Calculated properties

In the lab, Ga2Te5 (I4/m) shows a smallest direct gap of 1.36 eV (film, optical absorption corrected for scattering). When Ag substituting for Te (4-fold site) in Ga2Te5 in I4/m (1 in 20) is calculated with SCAN, the calculated widest DOS gap near the Fermi level EF is 0.651 eV and the calculated occupied-unoccupied gap is 0.000 eV.
We ran DFT (LDA) on neutral V_{Si} (site 4 of 12) in GeSi₁₂C₃ in P1, no. 1 (32-atom cell, from the pure elements) (remark: doubtful: it includes the strain energy of another functional's geometry) and found that its E_form is 1.2 eV.
We ran DFT-PBEsol on Mg2Y3Au3In in Amm2 (remark: without LO-TO splitting) and found that its highest Γ-point phonon frequency is 267 cm-1.
When Ti substituting for Zr in Zr6PtPd in Pm-3 (1 in 24) is calculated with OFR2 (remark: doubtful: it includes the strain energy of another functional's geometry), the substitution energy is 0.1 eV.